Within hybrid DFT (HSE06), trigonal VTa$_2$Na$_9$Te$_{12}$ in P3m1, trigonal is found to have a formation enthalpy of -0.71 eV/atom.
A (0001) film of Ir4Co (about 11 Å thick ({111} on the underlying cubic axes)) was studied in DFT (r2SCAN), where its density of states within about 0.2 eV of the Fermi energy equals 1.149 states/eV per atom, its spin polarisation in the vicinity of the Fermi level equals -14.81 % and its largest local spin magnetic moment μ$_{spin}$ equals 1.888 Bohr magnetons.
tetragonal PdPtFe$_2$(110) in P4/mmm, tetragonal (5.7 Å thick film) was studied in DFT-PBEsol, where its surface formation energy equals 2.36 J/m^2.
A neutral interstitial O atom ($\mathrm{O_{i}}$) in monoclinic Zn$_{11}$Sr$_3$ in C2/m, monoclinic (28-atom host supercell, Sr-rich regime) was studied in hybrid DFT (HSE06) (remark: doubtful: it includes the strain energy of another functional's geometry), where its E$_{form}$ equals -3.12 eV.
rhombohedral GdBaO$_3$ in R-3c, rhombohedral was studied in DFT (r2SCAN), where its volume equals 16.7 Å3/atom.
Within DFT (r2SCAN), a neutral native In interstitial ($\mathrm{In_{i}}$) in trigonal AlIn$_2$ScN$_4$ in P3m1, trigonal (32-atom supercell) is found to have a largest host-atom relaxation distance of 0.937 angstrom.
A neutral native Fe interstitial ($\mathrm{Fe_{i}}$) in langasite-type Ba$_3$Fe$_3$Si$_2$TaO$_{14}$ (46 atoms per supercell, pure elements as reference) was studied in BEEF-vdW (remark: not the ground state; doubtful: it includes the strain energy of another functional's geometry), where its E$_{form}$ equals 1.36 eV.
Within r²SCAN+D3(BJ)+SOC, rhombohedral Bi$_2$AsSe(11-20) in R-3m, rhombohedral (10.2 Å thick film) (remark: doubtful: it includes the strain energy of another functional's geometry) is found to have a surface formation energy of 0.52 J/m^2.
A Sc dopant on a Ba site (ScBa) in rhombohedral W$_2$Ba$_3$O$_9$ in R-3c, rhombohedral (on 1 of 6 sublattice sites) was studied in WC, where its net spin magnetic moment per cell equals 1 Bohr magnetons and its largest local spin magnetic moment μ$_{spin}$ equals 0.266 Bohr magnetons.
Within RS-DDH, hexagonal CuMg$_2$Ca$_2$P$_3$ in P6$_3$/mmc, hexagonal is found to have a calculated widest band gap in the vicinity of the Fermi level of 1.123 eV and a calculated electronic gap between occupied and empty levels of 1.123 eV.
The (100) surface of Li2RaSiS4 in I-42m (6.6 Å film) was studied in PET-MAD-S 1.6 (machine-learned potential), where its surface formation energy equals 0.45 J/m^2.
A sheet of SnSSe in C2/c (1 layer) was studied in HSE06+D3, where its calculated band-gap energy equals 1.92 eV. In experiments on SnSSe (alloy, P-3m1), the band gap is 1.59 eV (nanostructure, diffuse reflectance).
Within DFT-PBEsol, cubic MnK$_2$I$_6$ in Fm-3m, cubic is found to have a net magnetic moment μ of 0.35 μB/atom.
Within hybrid DFT (HSE06), orthorhombic TaSiGe in Fmm2, orthorhombic is found to have a density of states within about 0.4 eV of the Fermi energy of 0.235 states/eV per atom and an energy of mixing ΔE$_{mix}$ (reference states: TaGe$_2$ and TaSi$_2$, both in space group I4/mmm) of 18.95 meV/atom.
Within hybrid DFT (HSE06), a Co dopant on a Pt site (CoPt) in cubic Zn$_3$Pt in Pm-3m, cubic (on 1 of 8 sublattice sites) is found to have a density of states within about 0.4 eV of the Fermi energy of 0.280 states/eV per atom.
Zn substituting for Al (12-fold site) in NpAl4 in C2/c (1 in 24) was studied in DFT-PBEsol (remark: not the ground state), where its energy of substitution equals 0.46 eV.